Calculated properties

MACE-MPA-0+D3(BJ) (machine-learned potential) predicts that inverse perovskite Ca3SnO (-0.75% isotropic strain within the (001) plane) has a lowest q = 0 optical phonon frequency ν_opt (minus sign if imaginary) of 119.2 cm^-1. GGA-PBEsol predicts that NiIn2 [P-3m1] has a lowest q = 0 optical phonon frequency ν_opt (minus sign if imaginary) of 64.20 cm^-1. GGA-PBE gives trigonal AlGaN2 [P3m1, No. 156] a lowest q = 0 optical phonon frequency ν_opt (minus sign if imaginary) of 182.0 cm^-1, a mean electronic dielectric constant ε∞ of 5.189, a long-wavelength index of refraction (isotropic average) of 2.278 and a refractive index difference ne − no of 0.037. When Al0.5Ga0.5N (alloy, P63mc) is measured, the electronic permittivity is 4.4 (film, in the basal plane, infrared ellipsometry). PET-OMat-S (machine-learned potential) predicts that orthorhombic gallium orthovanadate [Cmmm, No. 65] has a lowest q = 0 optical phonon frequency ν_opt (minus sign if imaginary) of -305.8 cm^-1. GFN1-xTB (tight binding) gives orthorhombic Al4PAs3 [Pmm2, No. 25] a lowest q = 0 optical phonon frequency ν_opt (minus sign if imaginary) of 58.09 cm^-1. GFN1-xTB (tight binding) gives rhombohedral Al4P2AsSb [R3m, No. 160] a lowest q = 0 optical phonon frequency ν_opt (minus sign if imaginary) of 15.09 cm^-1. PET-OMAD-S (machine-learned potential) predicts that orthorhombic YSc2N3 [Immm, No. 71] (under 8 GPa pressure) has a lowest q = 0 optical phonon frequency ν_opt (minus sign if imaginary) of 206.4 cm^-1. DFT-LDA predicts that aluminium antimonide (biaxially strained by -4.5% in the (001) plane, cell otherwise fixed) has a lowest q = 0 optical phonon frequency ν_opt (minus sign if imaginary) of 347.1 cm^-1, a mean electronic dielectric constant ε∞ of 11.23 and a long-wavelength index of refraction (isotropic average) of 3.351. As measured, unstrained AlSb (F-43m) has an electronic permittivity of 10.24. As measured, unstrained AlSb (zincblende, F-43m) has a refractive index of 3.4 (300 K). SevenNet-l3i5 (machine-learned potential) gives Sr2PNbO6 [P4/mmm] a lowest q = 0 optical phonon frequency ν_opt (minus sign if imaginary) of -601.8 cm^-1. PET-OMAD-S (machine-learned potential) gives LiInB2C2 [Imm2] a lowest q = 0 optical phonon frequency ν_opt (minus sign if imaginary) of -44.70 cm^-1. MACE-MPA-0 (machine-learned potential) predicts that tetragonal sodium lanthanum titanate [P4/mmm, No. 123] has a lowest q = 0 optical phonon frequency ν_opt (minus sign if imaginary) of -40.67 cm^-1. GGA-PBE predicts that hexagonal AlCu [P-6m2, No. 187] (-1% [1-100] uniaxial strain) has a lowest q = 0 optical phonon frequency ν_opt (minus sign if imaginary) of 169.9 cm^-1. GGA-PBE predicts that trigonal ScAlN2 [P3m1, No. 156] has a lowest q = 0 optical phonon frequency ν_opt (minus sign if imaginary) of 202.9 cm^-1, a mean electronic dielectric constant ε∞ of 5.857, a long-wavelength index of refraction (isotropic average) of 2.420 and a refractive index difference ne − no of -0.008. PET-MAD-S 1.6 (machine-learned potential) predicts that tetragonal tantalum tetratelluride [P4/mcc, No. 124] has a lowest q = 0 optical phonon frequency ν_opt (minus sign if imaginary) of 60.00 cm^-1. r²SCAN gives tetragonal Ta2WRu [P4/mmm, No. 123] (+3% [110] uniaxial strain) a lowest q = 0 optical phonon frequency ν_opt (minus sign if imaginary) of 85.84 cm^-1. DFT-LDA gives tetragonal RuNiAl2 [P4/mmm, No. 123] a lowest q = 0 optical phonon frequency ν_opt (minus sign if imaginary) of 168.6 cm^-1. PBE+D3(BJ) predicts that orthorhombic SrPbAsI [Pmm2, No. 25] has a lowest q = 0 optical phonon frequency ν_opt (minus sign if imaginary) of -30.36 cm^-1. EAM (force field) predicts that tetragonal FeCo2Ni [P4/mmm, No. 123] has a lowest q = 0 optical phonon frequency ν_opt (minus sign if imaginary) of 202.2 cm^-1. GGA-PBE gives tetragonal Sr2ZnN2 [I4/mmm, No. 139] (+1% isotropic strain within the (001) plane) a lowest q = 0 optical phonon frequency ν_opt (minus sign if imaginary) of 112.0 cm^-1. PET-MAD-S 1.6 (machine-learned potential) predicts that half-Heusler MgAuSn (under 3 GPa pressure) has a lowest q = 0 optical phonon frequency ν_opt (minus sign if imaginary) of 142.9 cm^-1. PET-MAD-S 1.6 (machine-learned potential) gives monoclinic Hf5ZrN6 [P2/m, No. 10] a lowest q = 0 optical phonon frequency ν_opt (minus sign if imaginary) of 101.9 cm^-1. SevenNet-0 (machine-learned potential) gives pyrochlore yttrium hafnate [Fd-3m, No. 227] (under 16 GPa pressure) a lowest q = 0 optical phonon frequency ν_opt (minus sign if imaginary) of 70.88 cm^-1. Stillinger-Weber (force field) gives Cd3Zn3SSe5 [P3m1] a lowest q = 0 optical phonon frequency ν_opt (minus sign if imaginary) of 35.01 cm^-1. PBE+D3(BJ) predicts that rhombohedral W4SeS7 [R3m, No. 160] (+1% isotropic strain within the (0001) plane) has a lowest q = 0 optical phonon frequency ν_opt (minus sign if imaginary) of 123.2 cm^-1 and a mean electronic dielectric constant ε∞ of 12.14.